Task: estimate the MACE-MPA-0 (machine-learned potential) result for Cu$_3$Pt in Pm-3m (at 7.5 GPa).
Answer: volume per atom 12.4 Å³ per atom

Task: estimate the vdW-DF-cx result for NiK$_2$F$_4$ in I4/mmm (-1.2% biaxial strain in the (001) plane).
Answer: magnetic moment 0.29 Bohr magnetons per atom

Task: estimate the GFN1-xTB (tight binding) result for omega-Ti (-0.5% uniaxial strain along [11-20]).
Answer: lowest optical phonon frequency at Γ (imaginary shown as negative) -46.00 cm^-1

Q: What does PBE+D3(BJ) give for VScCl$_8$ in P2?
A: The formation energy is -1.51 eV atom⁻¹.

Q: What does WC give for BiSbSe$_3$ in Cc (+1% biaxial strain in the (100) plane) (remark: doubtful: the gap is so narrow that the bands may be inverted)?
A: The CBM effective mass is 0.45 mₑ.

Q: What does PBEsol give for ZrHfO$_4$ in Cmmm (at 4 GPa)?
A: The theoretical band gap E$_g$ is 3.71 eV.

Q: What does PBEsol give for NiHfSi$_2$ in Pmm2 (at 20 GPa)?
A: The N(E) within ~0.4 eV of E$_F$ is 0.388 states/eV per atom.

Q: What does HSE06 give for TaLiO$_3$ in Cmcm?
A: The theoretical smallest valence-to-conduction band gap at the same k-point is 5.348 eV.
Experiment gives TaLiO3 (R3c) a smallest direct gap of 4.9 eV (298 K).

Q: What does r²SCAN give for YGaIn$_2$N$_4$ in Pm (+2% uniaxial strain along [001], other dimensions held) (remark: doubtful)?
A: The harmonic mean of the directional hole effective masses is 0.396 mₑ.

Q: What does PET-OMAD-S (machine-learned potential) give for Ta$_5$ZrC$_6$ in P-3m1?
A: The formation energy is -0.76 eV atom⁻¹.

Q: What does PBE give for NbN in Fm-3m (at 3 GPa)?
A: The volume per atom is 10.6 Å³ per atom.
Experimentally, NbN (Fm-3m) at ambient pressure has a volume of 10.57 Å³/atom (diffraction).

Task: estimate the EAM (force field) result for C11b Ni$_2$Ta (remark: doubtful: it relaxed to a cell whose proportions differ from the given one's by over 8%).
Answer: volume per atom 12.7 Å³ per atom
Experiment gives Ni2Ta (I4/mmm) a volume of 13.11 Å³/atom (diffraction).

Q: What does PBE give for Ni$_2$SrGe$_2$ in I4/mmm (at 6 GPa)?
A: The volume per atom is 17.0 Å³ per atom.

Q: What does PBEsol give for CrFe2Al in Fm-3m?
A: The lattice constant a is 5.596 Å, the theoretical density is 7.225 g/cm^3 and the mean nearest-neighbour (NN) spacing is 2.423 Å.
In the lab, CrFe2Al (Fm-3m) shows a = 5.784 Å (powder, synchrotron XRD).

Q: What does LAK give for TaLi$_5$S$_5$ in C2/m (remark: doubtful)?
A: The harmonic mean of the directional hole effective masses is 0.843 mₑ.

Q: What does PBE give for Ti$_3$Si$_3$N$_8$ in P-6?
A: The formation energy is -1.07 eV atom⁻¹.